Computed values

Within PBEsol+U, trigonal EuMn2Sb2 (P3m1) (P = 6 GPa) is found to have a calculated band gap of 0.0 eV.
Within LDA, a sheet of HfZrSe2Te2 (remark: doubtful) is found to have a work function of 5.1 eV.
hexagonal V5CoSb3 (P63/mcm) was studied in PBE, where its volume equals 16 Å³ per atom.
trigonal InGa2P3 (P3m1) (+1.5% equibiaxial strain in (0001)) was studied in GLLB-SC (remark: doubtful: the result may have an error that comes from the set-up or the analysis), where its mean electron mass equals 0.15 electron masses.
rhombohedral FeNi3Zn3O8 (R-3m) was studied in PBE+U, where its volume equals 10 Å³ per atom.
orthorhombic Sn2GeSi (Pmm2) (+0.75% equibiaxial strain in (100)) was studied in PBEsol, where its volume equals 28 Å³ per atom.
Within PBEsol, LaMn2Li3 (P6/mmm) (+1.2% uniaxial strain along [1-100]) is found to have a mean transverse strain of -0.352 %.
Within AM05, wurtzite CdS (P63mc) is found to have a shear modulus (Hill average) of 16.78 GPa, a Young's modulus (Hill average) of 45.80 GPa, an elastic constant C11 of 81.43 GPa, an elastic constant C12 of 48.41 GPa and an elastic constant C13 of 40.60 GPa. In experiments on it, the shear modulus is 15 GPa (hexagonal, 293 K, polycrystal average from single-crystal data), the Young's modulus is 42 GPa (hexagonal, polycrystal, 293 K), the C11 is 90.7 GPa, the C12 is 53.2 GPa (hexagonal, single crystal, constant electric field) and the C13 is 51 GPa.
Within rev-vdW-DF2, trigonal Ga2InBN4 (P3m1) is found to have a volume of 11 Å³ per atom.
Within PBEsol, Sn5Ge (Cm) (+1.2% biaxial strain in the (010) plane) is found to have a longest distance from Ge to its first shell of neighbours of 2.731 Å and a strain normal to the (010) plane of -1.196 %.
Within r²SCAN, monoclinic ScAlO3 (C2/c) (P = 12 GPa) is found to have a lattice constant a of 8.610 Å, a lattice constant b of 5.061 Å, a lattice constant c of 4.988 Å, a density of 4.453 g/cm³, a mean distance to the nearest neighbour of 1.878 Å and a shortest distance from Al to its first shell of neighbours of 1.841 Å. Experimentally, ScAlO3 (perovskite, Pnma) at ambient pressure has a density of 4.28 g/cm³.
Within MACE-MPA-0+D3(BJ) (machine-learned potential), orthorhombic Ba2ScTaO6 (Pmm2) is found to have a volume of 14 Å³ per atom.
Within PBEsol, tetragonal IrCu7 (P4/mmm) (uniaxially strained by -0.75% along [110]) is found to have a density of states within about 0.2 eV of the Fermi level of 0.456 states/eV per atom, an energy relative to the unstrained cell of 0.368 meV/atom and a uniaxial stress, positive in tension of -1.342 GPa.
tetragonal Al2GaBAs4 (P-42m) (+2.4% equibiaxial strain in (001)) was studied in GFN1-xTB (tight binding), where its energy relative to the unstrained cell equals 7.132 meV/atom and its mean in-plane stress, positive in tension equals 2.320 GPa.
Within r²SCAN, rhombohedral Mg3Pb5S7Se (R3m) (-0.8% equibiaxial strain in (0001)) is found to have an energy relative to the unstrained cell of 1.035 meV/atom and a mean in-plane stress, positive in tension of -0.832 GPa.
orthorhombic PdAuSn8 (C222) (+1.5% equibiaxial strain in (001)) was studied in PBEsol, where its lattice constant a equals 6.599 Å, its lattice constant b equals 11.75 Å, its lattice constant c equals 6.334 Å, its density equals 8.471 g/cm³, its mean distance to the nearest neighbour equals 2.806 Å and its shortest distance from Sn to its first shell of neighbours equals 2.797 Å.
Within PBE+D3(BJ), BaSnF4 (P4/nmm) (remark: without LO-TO splitting) is found to have a top optical phonon of 437 cm⁻¹. In experiments on it, the highest zone-centre phonon is 467 cm⁻¹ (powder, Raman at ambient pressure).
monoclinic Ta3Nb2C5 (C2/m) (-1% equibiaxial strain in (001)) was studied in PBEsol, where its lattice constant a equals 10.33 Å, its lattice constant b equals 3.110 Å, its lattice constant c equals 7.733 Å, its density equals 12.10 g/cm³, its mean distance to the nearest neighbour equals 2.201 Å and its shortest distance from Ta to its first shell of neighbours equals 2.196 Å.
monoclinic Ti3Co2Al2 (C2/m) was studied in MACE-MPA-0 (machine-learned potential), where its volume equals 14 Å³ per atom.
Within LDA, trigonal TlGaSeTe (P-3m1) is found to have a density of states within about 0.2 eV of the Fermi level of 0.117 states/eV per atom.
Within rSCAN, hexagonal LaCl3 is found to have a calculated smallest direct gap of 4.576 eV. As measured, it has a band gap of 7.0 eV.
Ge3Si3N8 (R3) (+2.4% biaxial strain in the (10-10) plane, other dimensions held) was studied in HSE06@PBE, where its calculated band gap equals 3.6 eV.
monoclinic Pt2NiCd (C2/m) (+0.5% equibiaxial strain in (010)) was studied in PBE, where its density of states within about 0.2 eV of the Fermi level equals 1.082 states/eV per atom, its mean Fermi velocity equals 3.032 10⁵ m/s, its energy relative to the unstrained cell equals 0.702 meV/atom and its mean in-plane stress, positive in tension equals 1.347 GPa.
An ultrathin sheet of SnReS4 was studied in PBE, where its work function equals 5.5 eV.